Calculated properties

Compound & Symmetry & Case & Theory & Remark & Theoretical E$_{gap}$ [eV] & lab value \\
\hline
BaSr$_{2}$S$_{3}$ & P-3m1 & - & RPBE & - & 2.5 & - \\
Pb$_{2}$Ti$_{4}$O$_{9}$F$_{2}$ & C2/m & +3.38% shear strain between [010] and [100] & hybrid DFT (HSE06) & - & 3.7 & unstrained Pb2Ti4O9F2 (C2/m): band gap 3.0 eV (powder, UV-visible diffuse reflectance) \\
MgCd4O5 & I-4m2 & - & DFT-PBE & doubtful: the gap is so narrow that the bands may be crossed or inverted & 0.1 & - \\
PbZnSSe & P6$_{3}$mc & - & HSE06@PBE & - & 1.2 & - \\